Calculated properties

| compound | symmetry | system | theory | remark | result | measured |
|---|---|---|---|---|---|---|
| IrRh2In4 | R-3m | (10-11) slab, 11.5-Å-thick slab | HSE06 | doubtful: it includes the strain energy of another functional's geometry | surface formation energy 1.4 J/m2 | - |
| ZrGeO4 | P21/c | (010) surface, 9.3 Å film | r2SCAN+rVV10 | - | valence band maximum below the vacuum level 7.9 eV | - |
| SrCuTaS4 | P2_1/m | - | BLYP+U | - | calculated smallest direct gap 2.244 eV | - |
| Mg3ZrCu4 | R-3m | - | PBEsol | - | DOS within ~0.4 eV of E_F 0.443 states/eV per atom | - |
| SrMg4 | I4/m | (110) surface, 15.2 Å film | HSE06 | - | work function φ 3.7 eV | - |
| Ti2InN MAX phase | - | - | HSE06 | - | DOS within ~0.4 eV of E_F 0.353 states/eV per atom | - |
| MgCu6Zn6 | P6/mmm | - | LDA | - | DOS within ~0.4 eV of E_F 0.279 states/eV per atom | - |
| K3WS4 | I-43m | neutral antisite S on the W sublattice (S_W), 32-atom simulation cell | HSE06 | - | DOS within ~0.4 eV of E_F 0.374 states/eV per atom | - |
| YAu | Cmcm | (1 0 0) slab, 7.4-Å-thick slab | PBEsol | - | DOS within ~0.2 eV of E_F 1.017 states/eV per atom | - |
| antifluorite Mg2C | - | (1 1 1) slab, 9.4-Å-thick slab | BEEF-vdW | - | surface formation energy 0.9 J/m2 | - |
| CuAl2O4 spinel | - | Ag substitutional on Cu (Ag_Cu), 1 in every 4 substituted | HISS | - | cell spin magnetic moment 4 Bohr magnetons; largest on-site spin moment 0.843 Bohr magnetons | - |
| LaPbO2Cl | P21/m | (010) surface, 8.2 Å film | HSE06 | - | surface formation energy 0.5 J/m2 | - |
| Sr2YS3 | P-3m1 | neutral vacancy on the S sublattice (V_S) (next to 6 Sr), 24-atom simulation cell | SOGGA | - | DOS within ~0.4 eV of E_F 0.323 states/eV per atom | - |
| VIr3 | Pm-3m | (311) surface, 5.7 Å film | PBEsol | - | calculated E_g 0.0 eV | - |
| Pb4STeSe2 | P4/mmm | - | GFN1-xTB (tight binding) | - | volume 26 Å3/atom | - |
| Sr2Ir4SnSb3 | P-4m2 | neutral Sr vacancy, 30-atom cell, from the pure elements | r2SCAN-L | doubtful: it includes the strain energy of another functional's geometry | formation energy 3.3 eV | - |
| C16N8H48BrCl3 | P1 | - | r2SCAN | - | elastic Debye temperature θ_D 336.4 K | - |
| MgCd2SSe2 | P3m1 | (11-20) slab, 9.7-Å-thick slab | HSE06 | - | calculated E_g 0.8 eV | - |
| CdGa2Se2Te2 | C2 | As substituting for Te, 1 in 10 | r2SCAN | - | cell spin magnetic moment 1 Bohr magnetons; largest on-site spin moment 0.403 Bohr magnetons | - |
| CsKIn2Pb2 | P4mm | Ca substitutional on K (Ca_K), 1 in every 4 substituted | PBEsol | doubtful | DOS within ~0.4 eV of E_F 0.228 states/eV per atom | - |
| CaZnPtGe2 | I-4m2 | (1 0 0) slab, 6.2-Å-thick slab | r2SCAN | - | ⟨d_NN⟩ 2.586 angstrom; film thickness t from the outermost nuclear positions 4.872 angstrom; shortest interatomic distance 2.431 angstrom | - |
| Zr2MoAu | P4/mmm | (1 1 0) slab, 9.6-Å-thick slab | optB88-vdW | - | DOS within ~0.2 eV of E_F 0.911 states/eV per atom | - |
| MgSn2 | C2/m | (110) surface, 12.3 Å film | PBEsol | - | work function φ 3.7 eV | - |
| Ti5Sn3 | P63/mcm | Fe substituting for Sn, 1 in 12 | HSE06 | - | energy of substitution 2.5 eV | - |
| Mo2TiSe3Te3 | Cm | - | HSE06 | - | calculated E_g 0.0 eV | - |
| Y2AlCo3 | R-3m | - | SCAN+rVV10 | - | formation energy -0.2 eV per atom | - |
| HfMo2 | Fd-3m | neutral vacancy on the Hf sublattice (V_Hf), supercell of 24 atoms, under hafnium-rich conditions | r2SCAN | - | formation energy 5.9 eV | - |
| CaLa2Zn | Immm | neutral antisite Ca on the La sublattice (Ca_La), 36-atom supercell, referenced to the pure elements | PBEsol | - | formation energy 0.3 eV | - |
| SrMgZn2 | R-3m | - | HSE06 | doubtful: it includes the strain energy of another functional's geometry | formation energy -0.1 eV per atom | - |
| MgSc3Pt2 | Pmc2_1 | - | HSE03 | - | DOS within ~0.4 eV of E_F 0.703 states/eV per atom | - |
| ScNi5 | P6/mmm | - | MACE-MPA-0 (machine-learned potential) | - | volume 13 Å3/atom | volume 12.34 Å³/atom (diffraction) |
| Fe2Co5Ni | I4/mmm | - | r2SCAN | - | a-axis length 4.981 angstrom; lattice constant c 7.087 angstrom | - |